Simulation summary

RbPO3 [P21/c], K substituting for Rb, 1 in 8
functional: DFT-HSE06
lattice constant a: 6.553 angstrom
unit cell dimension b: 4.267 angstrom
cell parameter along the c axis: 13.26 angstrom
average distance from the dopant site to its 7 nearest neighbors: 2.968 angstrom
ΔV_atom/V_atom: -0.989 %

Hf3Zr3CN3 [P1, No. 1]
functional: DFT-r2SCAN
lattice constant a: 3.279 angstrom
unit cell dimension b: 5.586 angstrom
cell parameter along the c axis: 8.112 angstrom

BiAsSe [Pnma, No. 62], tin-for-arsenic substitution, 1-in-8 replacement
functional: DFT-r2SCAN
lattice constant a: 8.168 angstrom
unit cell dimension b: 3.919 angstrom
cell parameter along the c axis: 10.37 angstrom
average distance from the dopant site to its 3 nearest neighbors: 2.822 angstrom
ΔV_atom/V_atom: 0.535 %

cuprous nitrate [R-3c, No. 167], cadmium-for-copper substitution, 1-in-8 replacement
functional: DFT-r2SCAN
lattice constant a: 4.703 angstrom
cell parameter along the c axis: 15.95 angstrom
average distance from the dopant site to its 6 nearest neighbors: 2.294 angstrom
ΔV_atom/V_atom: 3.039 %

Ga2Se2Te [I4_1md, No. 109], cadmium-for-gallium substitution, 1-in-12 replacement
functional: DFT-r2SCAN
lattice constant a: 7.345 angstrom
cell parameter along the c axis: 10.93 angstrom
average distance from the dopant site to its 4 nearest neighbors: 2.702 angstrom
ΔV_atom/V_atom: 1.159 %

ScAuSn [P-62m, No. 189]
functional: DFT-r2SCAN
lattice constant a: 7.316 angstrom
cell parameter along the c axis: 4.097 angstrom
theoretical density: 9.458 g/cm3
mean nearest-neighbour (NN) spacing: 2.785 angstrom
average distance from Sn to its 12 nearest neighbors: 3.120 angstrom

tetragonal perovskite potassium metaniobate, chromium-for-niobium substitution, doped with 25% chromium
functional: DFT-r2SCAN
remark: doubtful
lattice constant a: 3.888 angstrom
cell parameter along the c axis: 4.242 angstrom
average distance from the dopant site to its 6 nearest neighbors: 1.968 angstrom
ΔV_atom/V_atom: -1.164 %

Pt2PdAl [Fmmm, No. 69], tin-for-aluminum substitution, 1-in-8 replacement
functional: DFT-r2SCAN
lattice constant a: 7.685 angstrom
unit cell dimension b: 7.755 angstrom
cell parameter along the c axis: 7.987 angstrom
average distance from the dopant site to its 12 nearest neighbors: 2.822 angstrom
ΔV_atom/V_atom: 1.449 %

hexagonal lithium manganese borate
functional: DFT-HSE06
remark: not the ground state
lattice constant a: 8.158 angstrom
cell parameter along the c axis: 3.154 angstrom
experiment: a = 8.172, c = 3.147 Å (diffraction)

Mg2NiO4 [Imma, No. 74], gold-for-nickel substitution, 1-in-8 replacement
functional: DFT-r2SCAN
lattice constant a: 5.844 angstrom
unit cell dimension b: 5.834 angstrom
cell parameter along the c axis: 8.374 angstrom
average distance from the dopant site to its 6 nearest neighbors: 2.007 angstrom
ΔV_atom/V_atom: 1.738 %

SrRh6GeAs3 [P-6m2, No. 187], phosphorus-for-arsenic substitution, 1-in-9 replacement
functional: DFT-r2SCAN
lattice constant a: 7.214 angstrom
cell parameter along the c axis: 3.821 angstrom
average distance from the dopant site to its 6 nearest neighbors: 2.466 angstrom
ΔV_atom/V_atom: -0.710 %

PtPd3Bi8 [R-3, No. 148], silver-for-bismuth substitution (next to 1 Bi and 3 Pd), 1-in-16 replacement
functional: DFT-r2SCAN
lattice constant a: 9.575 angstrom
cell parameter along the c axis: 11.61 angstrom
average distance from the dopant site to its 4 nearest neighbors: 2.829 angstrom
ΔV_atom/V_atom: -1.151 %